Calculated properties

Au-Ni-Pd-In compound AuNiPdIn (P3m1, no. 156) / PET-OMat-S (machine-learned potential) / volume per atom: 17 Å3/atom
TaHfVC2 (R3m) / MACE-MPA-0 (machine-learned potential) / B0: 221 GPa
HfZnCd (Pma2), 2 + 2 superlattice / DFT (PBEsol) / average bond length from Cd to its 6 closest atoms: 2.714 Å
HfZrCN (P6̄m2, no. 187), (4+4) SL / PET-MAD-S 1.6 (machine-learned potential) / ΔHf: -1.4 eV atom⁻¹
CdMgZn₂S₄ (cadmium magnesium zinc sulfide) (P4̄2m, no. 111) / vdW-DF / computed band-gap energy: 2.3 eV
InGaSTe, two-dimensional (2D) nanosheet, bilayer, 180° twist, S on top of Te / PBE+D3(BJ) (remark: doubtful) / electron affinity: 3.7 eV
AuAgInSn (P2/m), 2 + 2 superlattice / MACE-MPA-0 (machine-learned potential) (remark: doubtful: it relaxed to a cell whose proportions differ from the given one's by over 8%) / volume per atom: 24 Å3/atom
ordered NiSe₀.₅S₀.₅ (P3̄m1, no. 164), (2+2) SL / r2SCAN+rVV10 / density of states within about 0.4 eV of the Fermi energy: 0.717 states/eV per atom
BiSbSe₂Te, two-dimensional (2D) nanosheet, parallel bilayer, Se-on-Te stacking / r2SCAN+D3(BJ) / length of lattice vector a: 4.164 Å / mean nearest-neighbour (NN) spacing: 2.898 Å / separation of the outermost nuclei along the surface normal: 17.10 Å / spacing d between monolayer centers in the bilayer: 9.905 Å
Ta₂TiCN₂ (Pm, no. 6) / PET-OMAD-S (machine-learned potential) / ΔHf: -1.0 eV atom⁻¹
PtO₂ (platinum oxide), two-dimensional (2D) nanosheet / rSCAN / electron affinity: 5.5 eV
Zn2TeS (P-4m2) / DFT (PBE) / computed band-gap energy: 0.9 eV; vs expt.: ZnS0.5Te0.5 (alloy): band gap = 2.36 eV
CaF2-type NiSi₂ / r2SCAN meta-GGA / volume per atom: 13 Å3/atom; vs expt.: volume = 13.17 Å³/atom (diffraction)
Be₂YNbSiGe (P3m1, no. 156), (1+1) SL / PET-OMAD-S (machine-learned potential) / B0: 125 GPa
ordered In₀.₅Ga₀.₅As (P4̄m2, no. 115) / MACE-MPA-0 (machine-learned potential) / volume per atom: 27 Å3/atom
WMoSe₂S₂ (P6̄m2, no. 187), (2+2) SL / MACE-MPA-0+D3(BJ) (machine-learned potential) / Voigt–Reuss–Hill shear modulus: 35.66 GPa / VRH Young's modulus: 87.74 GPa / single-crystal elastic constant C11: 215.2 GPa / single-crystal elastic constant C12: 45.14 GPa / single-crystal elastic constant C13: 13.94 GPa / single-crystal elastic constant C33: 46.21 GPa
Co3N (P6322) / SCAN / magnetization M: 0.9 μ_B/atom
SnPbGe₂P₂As₂ (Cm, no. 8), (1+1) SL / DFT (PBE) (remark: doubtful: it includes the strain energy of another functional's geometry) / ΔHf: 0.1 eV atom⁻¹
Ge2Sb2S5, sheet, two layers, turned 180°, S over a deeper S / DFT-LDA / ionization potential (IP): 5.6 eV
In₂AlGaP₂As₂ (P1, no. 1), (2+2) SL / DFT-LDA / average electron effective mass: 0.07 mₑ
ordered In₀.₅Ga₀.₅P (Pmc2₁, no. 26), (1+1) SL / DFT (PBEsol) / average electron effective mass: 0.06 mₑ; vs expt.: In0.5Ga0.5P (alloy, F-43m): electron mass = 0.092 m_e (film, optically detected cyclotron resonance)
Mn₂CoNiSi₂ (manganese cobalt nickel silicide) (P3̄m1, no. 164), (2+2) SL / PET-OMat-S (machine-learned potential) / Voigt–Reuss–Hill shear modulus: 79.11 GPa / VRH Young's modulus: 206.2 GPa
InSe, sheet, two layers, turned 180°, Se over Se / PBE+D3(BJ) / electron affinity: 4.5 eV
Co-Ag-Ir compound Co₆AgIr (P3̄m1, no. 164), (2+2) SL / DFT (PBE) / crystal density: 11.08 g/cm^3 / mean nearest-neighbour (NN) spacing: 2.479 Å / length of lattice vector a: 5.217 Å / unit-cell edge length c: 8.312 Å / average bond length from Ir to its 12 closest atoms: 2.592 Å / average bond length from Ag to its 12 closest atoms: 2.632 Å
Th₂N₂BrCl (P2₁/m, no. 11), (2+2) SL / r2SCAN meta-GGA / volume per atom: 21 Å3/atom
Ga₂Al₂SiCO₂ (P3m1, no. 156), (1+1) SL / DFT (PBE) / volume per atom: 15 Å3/atom
ordered GeS₀.₅Se₀.₅ (Cm, no. 8) / PET-MAD-S 1.6 (machine-learned potential) (remark: doubtful: it relaxed to a cell whose proportions differ from the given one's by over 8%) / Voigt–Reuss–Hill shear modulus: 19.51 GPa / VRH Young's modulus: 47.48 GPa / maximum zone-centre phonon frequency ω_max of the modelled cell: 241.7 1/cm / ν_VRH: 0.217 / polycrystalline longitudinal sound velocity: 3.377 km s⁻¹ / transverse acoustic velocity vT in polycrystalline form: 2.030 km s⁻¹
ordered LaBr₁.₅Cl₁.₅ (P3̄, no. 147), (2+2) SL / DFT (PBEsol) (remark: doubtful) / average electron effective mass: 7.38 mₑ
Mg2LiAu (R-3m), 4 + 4 superlattice / SevenNet-l3i5 (machine-learned potential) / ΔHf: -0.4 eV atom⁻¹
SnS2, sheet, two layers, parallel, S over S / PBE+D3(BJ) / length of lattice vector a: 3.662 Å / mean nearest-neighbour (NN) spacing: 2.583 Å / separation of the outermost nuclei along the surface normal: 9.563 Å / spacing d between monolayer centers in the bilayer: 6.593 Å
PtSSe, sheet, two layers, parallel, Se over Pt / PBE+D3(BJ) / binding energy per unit area between the two layers: 0.432 J/m2
Ta₂Nb₂AsP₃ (Pm, no. 6), (2+2) SL / DFT (PBEsol) / density of states within about 0.4 eV of the Fermi energy: 0.237 states/eV per atom